DFT results

MgF2 (P3121) by DFT (PBEsol) -> volume 21.9 Å³/atom [expt.: MgF2 (P42/mnm): volume 10.87 Å³/atom (diffraction)]
Cu4In3GaO8 (P2/m), at 6 GPa by DFT (PBEsol) -> longest distance from Ga to its first shell of neighbours 2.038 Å, change in volume -4.101 %
SrNbSbS6 (P312), +1.5% uniaxial strain along [0001] by DFT-LDA -> energy relative to the unstrained cell 0.503 meV/atom, uniaxial stress, positive in tension 0.447 GPa
Hf4CoP (P4/mcc) by DFT (PBE) -> formation energy -0.63 eV/atom
Ta2WMoSe8 (Pmm2) by PBE+D3(BJ) -> longest distance from Ta to its first shell of neighbours 2.589 Å
Li2InSn (Fm-3m), at 4 GPa by DFT (PBEsol) (remark: without LO-TO splitting) -> highest zone-center phonon 329 cm-1
Cd2Mn3O8 (C2/m), -1.5% biaxial strain in the (010) plane by PBEsol+U -> magnetic moment 0.69 μB/atom
Cs4HgP2 (R-3m) by PBE0@PBE -> calculated band gap 2.15 eV
Ge15C (Amm2) by SevenNet-0 (machine-learned potential) -> shear modulus (Hill average) 17.10 GPa, Young's modulus (Hill average) 46.16 GPa
WO2, two-dimensional (2D) nanosheet by GLLB-SC -> calculated band gap 2.09 eV
Zr3GeO8 (I-42m), +1% uniaxial strain along [110] by PET-MAD-S 1.6 (machine-learned potential) -> energy relative to the unstrained cell 1.072 meV/atom, uniaxial stress, positive in tension 3.034 GPa
wurtzite AlSb, +1.5% biaxial strain in the (0001) plane by PBE+D3 -> electron effective mass 0.15 m_e [expt.: unstrained AlSb (F-43m): electron mass 0.3 m_e (mean value)]
ordered W0.5Mo0.5S2 (P-6m2), at 6 GPa by PBE+D3(BJ) -> calculated smallest direct gap 1.677 eV [expt.: W0.5Mo0.5S2 (alloy, P63/mmc) at ambient pressure: smallest direct gap 1.92 eV (80 K, reflectance)]
ordered Ga0.4In0.6As (R3m) by DFT (r2SCAN) -> formation energy -0.39 eV/atom
ordered Mg0.5Zn0.5O (R3m), +1.2% uniaxial strain along [11-20] by DFT (PBE) -> static dielectric constant 7.9
C, two-dimensional (2D) nanosheet, +2% uniaxial strain in its plane, at right angles to a shortest lattice vector by GFN1-xTB (tight binding) (remark: without LO-TO splitting) -> highest zone-center phonon 1465 cm-1
MnNiAl (P63/mmc), +2% uniaxial strain along [1-100] by DFT-LDA -> magnetic moment 1.05 μB/atom
WMoSi4 (P4/mmm), -1% uniaxial strain along [110] by DFT (PBEsol) -> density of states within about 0.2 eV of the Fermi level 0.087 states/eV per atom, energy relative to the unstrained cell 2.029 meV/atom, uniaxial stress, positive in tension -4.829 GPa
LaAs3O8 (Cm) by DFT (PBEsol) -> volume 12.6 Å³/atom
Al5GaN6 (P31m) by DFT (r2SCAN) -> electron effective mass 0.30 m_e
GeHfCSn (P3m1) by DFT (PBE) -> calculated band gap 0.00 eV
LiFePO4 (Fdd2), spins ferromagnetic by DFT (PBE) -> magnetic moment 0.57 μB/atom [expt.: LiFePO4 (orthorhombic olivine, Pnma): saturation moment per atom 0.6286 μB (single crystal, in a saturating field, 5 K, pulsed-field magnetization)]
LaBi2TiO6 (R3) by DFT (PBE) -> density of states within about 0.2 eV of the Fermi level 0.220 states/eV per atom
Fe4Co3Pd (P4/mmm) by revPBE (remark: doubtful: it includes the strain energy of another functional's geometry) -> formation energy -0.02 eV/atom